Simulation summary

Experimentally, AgGaSe2 (I-42d) has a thermal conductivity of 1.1 W/(m K) (single crystal, in the basal plane) and a thermal conductivity of 1 W/(m K) (single crystal, along c). Experimentally, AgGaSe2 (I-42d) has a thermal conductivity of 1.1 W/(m K) (295 K, earlier value).
Task: estimate the GGA-PBEsol result for AgGaSe₂ (P4̄m2, No. 115).
Answer: lowest zone-centre optic mode frequency (negative when imaginary) 37.96 cm-1, lattice thermal conductivity (κ_xx + κ_yy + κ_zz)/3 at 300 K 1.740 W/mK, κ_L (⊥ c, 300 K) 1.918 W/mK, c-axis lattice thermal conductivity at 300 K 1.385 W/mK and orientation-averaged phonon thermal conductivity at 300 K for isotopically pure material 1.748 W/mK

Experimentally, unstrained SrCO3 (Pnma) has a refractive index of 1.61 (at 589 nm).
Task: estimate the GGA-PBEsol result for SrCO₃ (R3m, No. 160) (+2% uniaxial strain along [1-100]).
Answer: lowest zone-centre optic mode frequency (negative when imaginary) 113.1 cm-1, direction-averaged optical dielectric constant 2.901 and orientationally averaged refractive index in the long-wavelength limit 1.703

Task: estimate the GGA-PBEsol result for HfTiVSi₆ (Cm, No. 8).
Answer: lowest zone-centre optic mode frequency (negative when imaginary) 91.75 cm-1, λ_ep 0.574 and average distance an electron travels between collisions at 300 K 5.036 nm

Task: estimate the r²SCAN result for TaPd2 (Immm) (-2.25% uniaxial strain along [001]).
Answer: lowest zone-centre optic mode frequency (negative when imaginary) 115.9 cm-1